Calculated properties

At the HSE06 level, Al3GaBAs5 (space group R3m, No. 160) shows a lowest q = 0 optical phonon frequency ν_opt (minus sign if imaginary) of 50.60 cm-1.
At the r²SCAN level, CrMo2NbO6 (space group R3, No. 146) (remark: doubtful) shows a magnetic moment per atom of 0.10 Bohr magnetons per atom.
According to GLLB-SC, Zn2MgSe3 (space group P3m1, No. 156) has a hole effective mass m_h* harmonically averaged over directions of 0.356 m0.
According to r²SCAN, YMgNO (space group Pmc21, No. 26) (lattice fixed to that of MgLaNO) has a calculated minimum direct band gap of 2.229 eV.
According to HSE06, SnCdAg2Se2S2 (space group Pm, No. 6) has a formation energy from the elements of -0.38 eV/atom.
According to PET-OMat-S (machine-learned potential), Sn2GeSi5 (space group P3m1, No. 156) ((0001) biaxial strain, ε = -0.8%) has a strain-induced change in total energy of 1.416 meV/atom and a mean in-plane normal stress in the tension-positive convention of -1.164 GPa.
According to SOGGA, Au2Pd3In (space group P-6m2) has an average volume per atom of 16.3 A^3/atom.
According to SevenNet-0 (machine-learned potential), ZrCdO3 (space group Pnma, No. 62) has an incompressibility of 160 GPa.
At the GGA-PBEsol level, BiOsSb (space group Pmn21, No. 31) shows a lowest q = 0 optical phonon frequency ν_opt (minus sign if imaginary) of 67.08 cm-1, a Tr(κ_L)/3 at 300 K of 14.68 W/(m K) and an average lattice thermal conductivity of the isotopically pure crystal at 300 K of 14.81 W/(m K).
According to HSE06, PtRuHfSc (space group F-43m, No. 216) (lattice fixed to that of ScHfRuCo) has a calculated E_g of 0.00 eV.
At the GGA-PBEsol level, NiCoB2 (space group Amm2, No. 38) (remark: without LO-TO splitting) shows a highest phonon wavenumber at q = 0 (without LO–TO splitting) of 756 cm-1.
According to r²SCAN, NiRu2Y3 (space group P4/mmm, No. 123) (remark: doubtful) has a DOS within ~0.2 eV of E_F of 0.418 states/eV per atom.
According to r²SCAN, MgHfPd2 (space group P4/mmm) has a DOS within ~0.2 eV of E_F of 0.498 states/eV per atom, a Fermi-surface average of v_F of 6.625 10⁵ m/s, an unscreened plasma energy averaged over polarisation directions of 6.048 eV, an intraband plasma frequency ω_p (E ∥ ab) of 5.865 eV, an intraband plasma energy for polarisation parallel to the c axis of 6.397 eV and a direction-averaged ρλ of 9.303 10⁻¹⁶ Ω m².
According to HSE06, Al2ZnSe4 (space group I-42m, No. 121) has a calculated E_g of 3.12 eV. Experiment gives Al2ZnSe4 (I-4) a band gap of 3.52 eV (13 K, optical energy gap).
According to r²SCAN+D3(BJ), Y4PSbBi2 (space group P2/m, No. 10) has a calculated E_g of 0.00 eV.
At the r²SCAN+D3(BJ)-ATM level, TiZnY2O6 (space group R-3, No. 148) shows a formation energy from the elements of -3.26 eV/atom.
At the SCAN level, InKRb2I4 (space group P2/m, No. 10) (remark: doubtful) shows a hole effective mass m_h* harmonically averaged over directions of 1.613 m0.
At the r²SCAN+rVV10 level, Ga6InP7 (space group R3m, No. 160) ((0001) biaxial strain, ε = -2%) shows a calculated E_g of 1.22 eV.
According to SevenNet-0 (machine-learned potential), CsNO2 (space group Imm2) has an average volume per atom of 26.1 A^3/atom.
According to GGA-PBEsol, GaInMo2O8 (space group Imm2, No. 44) (remark: without LO-TO splitting) has a highest phonon wavenumber at q = 0 (without LO–TO splitting) of 723 cm-1.
According to GGA-PBEsol, AlLiCs2Cl6 (space group Fm-3m, No. 225) ((111) biaxial strain, ε = +1.5%) has a calculated E_g of 3.89 eV.
According to GGA-PBEsol, TlKSeS (space group Ima2, No. 46) (ε_[010] = +2.25%, uniaxial) has an average volume per atom of 27.4 A^3/atom.
At the SevenNet-0+D3(BJ) (machine-learned potential) level, scheelite-type ScVO4 (space group I41/a) (+0.75% biaxial strain in the (001) plane) shows an average volume per atom of 10.7 A^3/atom. As measured, unstrained ScVO4 (I41/amd) has a volume of 11.79 Å³/atom (296 K, diffraction).
At the r²SCAN level, Hg4ZnS3Se2 (space group R3m) (on the lattice of Cd4ZnS3Se2) shows a lowest q = 0 optical phonon frequency ν_opt (minus sign if imaginary) of 13.19 cm-1.
According to r²SCAN, Pt2Ag (space group P-3m1) has an electrical resistivity at 300 K of 8.9 μΩ cm.
At the r²SCAN level, MnZr2Ta (space group Immm, No. 71) shows a lowest q = 0 optical phonon frequency ν_opt (minus sign if imaginary) of 84.67 cm-1.
According to evGW@r²SCAN, AgScSrS3 (space group Cmcm, No. 63) has a calculated minimum direct band gap of 3.455 eV.
According to GGA-PBEsol, Mg2Cd2SeS3 (space group C2, No. 5) has a hole effective mass m_h* harmonically averaged over directions of 0.496 m0, a shear modulus (VRH average) of 17.01 GPa, an E_VRH of 46.39 GPa, a ν_H of 0.363 and a polycrystalline longitudinal elastic wave velocity v_l of 4.557 km/s.
According to MS-B86bl, AuLi3Se2 (space group R-3c, No. 167) has an average volume per atom of 20.2 A^3/atom.
At the r²SCAN+rVV10 level, PtLaTe (space group P-6m2, No. 187) shows a formation energy from the elements of -1.30 eV/atom.
At the HSE06 level, WY2N4 (space group Fddd, No. 70) shows a calculated E_g of 2.23 eV.
At the PET-MAD-S 1.6 (machine-learned potential) level, Cu2GaAlS3Se (space group P1) shows an incompressibility of 75 GPa.